Computed values

GeSn2N4 (Pm) by r2SCAN -> computed bandgap energy 0.9 eV
MoWS4 (P-6m2, #187), ε_biax = -2% in the (0001) plane by GW (G0W0@PBE) -> computed bandgap energy 1.3 eV; vs observed: unstrained MoWS4 (alloy, P63/mmc): band gap 1.4 eV (photoluminescence at ambient conditions)
Ni2GeSi (Pmc21), -3% uniaxial strain along [100] by PBEsol -> computed bandgap energy 0.0 eV
NaLiTa2O6 (R3, #146) by HSE06@PBE -> computed bandgap energy 5.2 eV
Sr3ZrHf2O9 (P4/mmm, #123) by r2SCAN -> computed bandgap energy 4.1 eV
SnSi3O8 (C2/m) by HSE06@PBE -> computed bandgap energy 5.0 eV
LiPOS (P3m1, #156) by HSE06 -> computed bandgap energy 2.1 eV
In2Ga2Se3Te (P3m1, #156), ε_biax = +1.5% in the (0001) plane by HSE06 (remark: doubtful: the step to a band edge, which was taken from another method's bands, may not hold here) -> computed bandgap energy 0.4 eV
Pb2ZrTiO6 (P4mm, #99), ε_biax = -2% in the (001) plane by mBJ -> computed bandgap energy 2.4 eV
Ag (R-3m, #166) by rev-vdW-DF2 -> computed bandgap energy 0.0 eV; vs observed: Ag (phase not stated): band gap 0 eV (a metal, no gap)
TiSiO4 (Cmmm, #65), ε_biax = -1.5% in the (001) plane by LDA -> computed bandgap energy 1.0 eV
InAs (P63/mmc, #194) by optB88-vdW -> computed bandgap energy 0.0 eV; vs observed: InAs (zinc blende, F-43m): band gap 0.42 eV